Computed values

Crystal & Space group & System & Functional & Remark & Magnetic moment [μB per atom] & experiment \\
\hline
NiAs-type manganese antimonide & - & - & DFT (PBEsol) & - & 1.59 & saturation moment per atom 1.76 μB (extrapolated to 0 K) \\
CrTaC2 & R-3m & (10-10) surface, 4.4 Å film & DFT (PBEsol) & - & 0.15 & - \\
CoAl$_3$ & R-3m, no. 166 & - & DFT-LDA & - & 0.10 & - \\
(11-20)-oriented RhCo surface & R-3m, no. 166 & slab thickness = 7.8 Å & DFT (PBEsol) & - & 1.13 & - \\
CoAg & P-6m2 & (11-20) surface, 8.0 Å film & DFT (PBE) & - & 0.85 & - \\
Cr$_2$SeTe & P4mm, no. 99 & nanosheet, 3-layer slab & DFT (PBE) & doubtful & 0.14 & - \\
MnCoP & P-62m, no. 189 & - & DFT (PBEsol) & - & 0.97 & MnCoP (Pnma): net moment 1.01 μB/atom (from the magnetisation) \\
(101)-oriented KNi$_2$S$_2$ surface & I4/mmm, no. 139 & slab thickness = 7.3 Å & DFT (PBE) & doubtful & 0.24 & - \\